Computed values

Within r2SCAN, vacancy-ordered double perovskite Cs₂SnCl₆ is found to have a mean atomic volume of 31.8 Å3/atom. As measured, it has a volume of 30.77 Å³/atom (diffraction).
LaB₆ (space group No. 221) (at 5 GPa) was studied in PBEsol, where its intrinsic resistivity at 300 K equals 6.0 μΩ cm. In experiments on LaB6 (CaB6 type, Pm-3m) at ambient pressure, the resistivity is 15 μΩ cm.
Within PBEsol, ZrLi (space group No. 221) (on the lattice of ZrRu) is found to have a calculated energy gap of 0.00 eV.
SiC (space group No. 187) (-1.5% biaxial strain in the (0001) plane, other dimensions held) was studied in rev-vdW-DF2, where its average nearest-neighbor distance equals 1.764 Å, its distance from silicon to the closest atom in its first coordination shell equals 1.764 Å and its distance from silicon to the furthest atom in its first coordination sphere equals 1.764 Å.